Crystal  Space group  Case  Functional  Remark  Result  experimental value
Ba2TiTaO6  Fm-3m  -  r²SCAN  without LO-TO splitting  highest zone-center phonon 733 cm⁻¹  -
GaAl$_2$As$_2$Sb  Cm  -  PBEsol  -  computed band gap 0.79 eV  -
MgYAu$_2$Zn$_2$  P-3m1  -  r²SCAN  -  formation energy -0.61 eV per atom  -
VSi2  Fddd  -0.5% biaxial strain in the (100) plane  SevenNet-l3i5 (machine-learned potential)  -  volume 12.7 Å³ per atom  unstrained VSi2 (P6422): volume = 12.82 Å³/atom (diffraction)